## PbAg2GeO4 [I222]
r2SCAN results
cell volume per atom: 15 Å³/atom

## Zr4BN3 [Pm-3m], at 6 GPa
PBEsol results
cell volume per atom: 12 Å³/atom

## BaSrPBr [#160]
HSE06 results
cell volume per atom: 35 Å³/atom

## BiCuO2 [#166]
GAM results
cell volume per atom: 18 Å³/atom

## U2Cu4As5 [#139]
PET-OMat-S (machine-learned potential) results
cell volume per atom: 18 Å³/atom

## HfNbCSb [P-3m1]
r2SCAN results
cell volume per atom: 17 Å³/atom

## Ag3I2ClBr6 [#12]
r2SCAN results
cell volume per atom: 31 Å³/atom

## Hf2Ge [#140], uniaxial strain ∥ [001]: +0.5%
MACE-MPA-0 (machine-learned potential) results
cell volume per atom: 19 Å³/atom

## Zn2Si2PSb2As [#1], P1 configuration, 67% heteroatomic pairs
PBEsol results
cell volume per atom: 23 Å³/atom

## SrCaZn4Al4N8 [#1]
PBEsol results
cell volume per atom: 12 Å³/atom

## C6H10O6 [#5], 6 GPa
HSE06+D3 results
cell volume per atom: 7 Å³/atom
measured: C6H10O6 (C2) at ambient pressure: volume = 9.23 Å³/atom (296 K, diffraction)

## Hf6NiGa2 [#189]
PBEsol results
cell volume per atom: 19 Å³/atom

## RhSn2 [#62]
MACE-MPA-0 (machine-learned potential) results
cell volume per atom: 21 Å³/atom
measured: RhSn2 (I4/mcm): volume = 19.25 Å³/atom (diffraction)

## MgIn2S4 [P63mc], +1% uniaxial strain along [1-100]
rev-vdW-DF2 results
cell volume per atom: 24 Å³/atom
measured: unstrained MgIn2S4 (Fd-3m): volume = 21.80 Å³/atom (diffraction)

## Lu6NiIn2 [P-62m]
PET-OMat-S (machine-learned potential) results
cell volume per atom: 26 Å³/atom

## GdSH [#129], 4 GPa
r2SCAN results
cell volume per atom: 15 Å³/atom

## TiAlCo2 [#123]
SevenNet-l3i5 (machine-learned potential) results
cell volume per atom: 12 Å³/atom

## Pd3NiSn2Sb6 [#148]
r2SCAN results
cell volume per atom: 23 Å³/atom

## InAl2As2Sb [#8]
r2SCAN results
cell volume per atom: 27 Å³/atom

## TaNb6 [#139], +2.4% (001) biaxial strain
PBEsol results
cell volume per atom: 18 Å³/atom

## hexagonal zirconium(II) oxide [#189], +0.5% (0001) biaxial strain
BLYP results
cell volume per atom: 14 Å³/atom
measured: unstrained ZrO (Fm-3m): volume = 12.33 Å³/atom (diffraction)

## CdSnSTe [P4/mmm]
PET-MAD-S 1.6 (machine-learned potential) results
cell volume per atom: 27 Å³/atom

## Ca8Bi3SbO2 [#38]
HSE06 results
cell volume per atom: 26 Å³/atom

## HgBeS2 [#160]
PBEsol results
cell volume per atom: 19 Å³/atom